First-principles data

With r2SCAN+U, we obtain for Cl1 Na1 O2 Te1 in Cmcm a net magnetic moment μ of 0.00 Bohr magnetons per atom.
Calculations on Al1 Ti2 in P6₃/mmc with PBEsol yield a net magnetic moment μ of 0.00 Bohr magnetons per atom.
With r2SCAN, we obtain for Ag1 F5 Mn1 in C2/c a net magnetic moment μ of 0.43 Bohr magnetons per atom.
With HSE06, we obtain for Cl2 Cu1 Li4 N1 in Immm a net magnetic moment μ of 0.00 Bohr magnetons per atom.
With PBEsol, we obtain for P1 S1 U1 in P4/nmm (remark: the magnetic order is undecided) a net magnetic moment μ of 0.65 Bohr magnetons per atom. When it is measured, the saturation moment per atom is 0.3467 μB (5 K, spontaneous moment from easy-axis magnetisation).
With rev-vdW-DF2, we obtain for As4 Ge1 Te7 in P1̄ a net magnetic moment μ of 0.00 Bohr magnetons per atom.
Calculations on Ba1 Ge2 in P4₃32 with r2SCAN yield a net magnetic moment μ of 0.00 Bohr magnetons per atom.
Calculations on Bi2 Ca1 In2 in P6₃/mmc with r2SCAN+rVV10 yield a net magnetic moment μ of 0.00 Bohr magnetons per atom.
With PBE, we obtain for Mg1 Te2 Zn1 in I4̄2d a net magnetic moment μ of 0.00 Bohr magnetons per atom.
Calculations on RbAgHgTe2 in I-4m2 with HSEsol yield a net magnetic moment μ of 0.00 Bohr magnetons per atom.
With r2SCAN, we obtain for B4 Ir5 Lu2 in Fmmm a net magnetic moment μ of 0.00 Bohr magnetons per atom.
With LDA, we obtain for As2 O3 in P1̄ a net magnetic moment μ of 0.00 Bohr magnetons per atom.
With PBEsol, we obtain for double perovskite Sr₂CuIrO₆ a net magnetic moment μ of 0.00 Bohr magnetons per atom.
Calculations on I3 Ir1 Te6 in R3̄c with r2SCAN+D4 yield a net magnetic moment μ of 0.00 Bohr magnetons per atom.
Calculations on F4 K1 Sb1 in P4̄2₁m with r2SCAN+rVV10 yield a net magnetic moment μ of 0.00 Bohr magnetons per atom.
Calculations on Fe1 Pd1 Pt1 in Imm2 with PBE yield a net magnetic moment μ of 1.22 Bohr magnetons per atom.
Calculations on As2 Ba1 Mn1 Ru1 in P4/nmm with r2SCAN yield a net magnetic moment μ of 0.00 Bohr magnetons per atom.
With r2SCAN, we obtain for As1 Li1 O2 in C2/c a net magnetic moment μ of 0.00 Bohr magnetons per atom.
With r2SCAN+rVV10, we obtain for Ca2BiNbO6 in R3 a net magnetic moment μ of 0.00 Bohr magnetons per atom.
With r2SCAN, we obtain for Ca3La4Cr2N8 in C2/m a net magnetic moment μ of 0.00 Bohr magnetons per atom.
With r2SCAN+rVV10, we obtain for F4 Sb1 Tl1 in Cmc2₁ a net magnetic moment μ of 0.00 Bohr magnetons per atom.
Calculations on anatase TiO2 in I41/amd with r2SCAN+U yield a net magnetic moment μ of 0.00 Bohr magnetons per atom.
With r2SCAN, we obtain for NiCoO3 in R-3m a net magnetic moment μ of 0.00 Bohr magnetons per atom.
With HSEsol, we obtain for Be2 P2 Sr1 in I4/mmm a net magnetic moment μ of 0.00 Bohr magnetons per atom.